DFT results

Crystal & Symmetry & Case & Functional & Result & measured \\
\hline
calcium nitride bromide & R-3m, rhombohedral & - & diffusion Monte Carlo on cohesion (with LDA's fixed nodes) & cohesive energy by diffusion Monte Carlo 4.07 eV per atom & - \\
TaNi$_{4}$Ir & F-43m, cubic & - & DFT (r2SCAN) & formation energy -0.32 eV per atom & - \\
GaPSe2S2 & P222 & - & derived from DFT (r²SCAN) & band gap of the r2SCAN run from which G0W0 starts 2.09 eV & - \\
SrSc$_{2}$O & R-3m, rhombohedral & - & DFT (r2SCAN) & net magnetic moment 0.00 μB per atom & - \\
Ba$_{3}$Ta$_{2}$O$_{8}$ & R-3m, rhombohedral & - & hybrid DFT (HSE06) & formation energy -3.06 eV per atom & - \\
Mn$_{2}$AlSi & I4/mmm, tetragonal & (112) surface plane & DFT (r2SCAN) & surface energy 1.39 J/m² & - \\
pentlandite nonacobalt octasulfide & - & - & DFT (r2SCAN) & bulk modulus 116 GPa & - \\
HfMo$_{2}$ & P6$_{3}$/mmc, hexagonal & - & DFT (r2SCAN) & volume 17.9 Å³ per atom & HfMo2 (Fd-3m): volume 17.90 Å³/atom (diffraction) \\
Ti$_{3}$C$_{2}$N & P-3m1, trigonal & - & DFT (r2SCAN) & density 5.07 g/cm³; energy above competing phases 7 meV/atom; cohesive energy 7.01 eV/atom; states at Fermi level 0.22 per eV per atom & - \\
Ba$_{2}$CuO$_{2}$Br & R-3m, rhombohedral & - & r²SCAN+rVV10 & theoretical band gap 2.49 eV & - \\
MgSn$_{2}$O$_{3}$ & Pnma, orthorhombic & - & hybrid DFT (HSE06) & theoretical least direct gap 2.11 eV; density 5.42 g/cm³; energy above competing phases 109 meV/atom & - \\
rhombohedral copper scandium oxide & - & - & DFT (r2SCAN) & bulk modulus 150 GPa & - \\